Simulation summary

| formula | symmetry | case | method | remark | result | observed |
|---|---|---|---|---|---|---|
| Ta3Al2C3Si2 | R3m, No. 160 | - | PBEsol | - | calculated energy gap 0.00 eV | - |
| α-GaPO4 | P3121 | at 8 GPa | LDA | - | volume per atom 10.6 Å^3/atom | GaPO4 (P3121) at ambient pressure: volume = 12.60 Å³/atom (173 K, diffraction) |
| ScAl5N6 | R32, No. 155 | - | PBE | - | frequency of the lowest Γ-point optical mode (negative values denote imaginary frequencies) 153.0 cm⁻¹; average ε∞ 5.276; zero-frequency electronic refractive index (directional average) 2.297; double refraction (ne − no) 0.142 | - |
| AgCu | P3m1, No. 156 | (11-20) in-plane biaxial strain of -1.5% | PET-OMAD-S (machine-learned potential) | - | elastic strain energy 3.244 meV/atom; average in-plane stress (tensile positive) -2.302 GPa | - |
| TiAl | Pmmm | Pmmm order | SCAN | doubtful: it includes the strain energy of another functional's geometry | formation energy per atom -0.22 eV atom⁻¹ | TiAl (L10 (γ), P4/mmm): formation enthalpy = -75.3 kJ/mol (298 K) |
| hcp Fe | P63/mmc | +0.75% biaxial strain in the (10-10) plane | EAM (force field) | - | frequency of the lowest Γ-point optical mode (negative values denote imaginary frequencies) 76.57 cm⁻¹ | - |
| Pb2HfTiO6 | P4mm, No. 99 | - | SCAN | - | directional harmonic mean hole mass ⟨1/mh*⟩⁻¹ 0.538 m0 | - |
| Pb2TiSnO6 | Pmm2, No. 25 | (001) in-plane biaxial strain of -1.5% | PBEsol | - | a-axis lattice constant 3.938 Å; lattice parameter b 7.816 Å; lattice parameter c 4.253 Å; density ρ 8.587 g cm⁻³; mean NN distance 2.039 Å; minimum first-shell distance around Pb 2.497 Å | - |
| K2Br3 | R-3c, No. 167 | under 8 GPa pressure | PBE | - | volume per atom 26.8 Å^3/atom | - |
| Cd3In2SiO8 | Cm, No. 8 | (100) in-plane biaxial strain of +1% | PBE | - | longest In–X distance (X = first-shell neighbor) 2.504 Å; ε⊥ (normal to the (100) plane) -0.880 % | - |
| Co4SnP | P-6m2, No. 187 | - | SevenNet-0 (machine-learned potential) | - | formation energy per atom -0.03 eV atom⁻¹ | - |
| Al2NP | P-4m2, No. 115 | - | PBEsol | - | electron effective mass m* 0.33 m0 | - |
| Sr2ZrHfO6 | P4mm, No. 99 | - | MACE-MPA-0 (machine-learned potential) | - | frequency of the lowest Γ-point optical mode (negative values denote imaginary frequencies) 40.48 cm⁻¹ | - |
| ScTi2FeO6 | R3, No. 146 | - | r2SCAN | - | calculated energy gap 0.00 eV | - |
| TiTa5C6 | P-3m1, No. 164 | - | PET-OMAD-S (machine-learned potential) | - | frequency of the lowest Γ-point optical mode (negative values denote imaginary frequencies) 70.74 cm⁻¹ | - |
| Ba3SrNb2O9 | P-3m1, No. 164 | - | LDA | - | directional harmonic mean hole mass ⟨1/mh*⟩⁻¹ 1.624 m0 | - |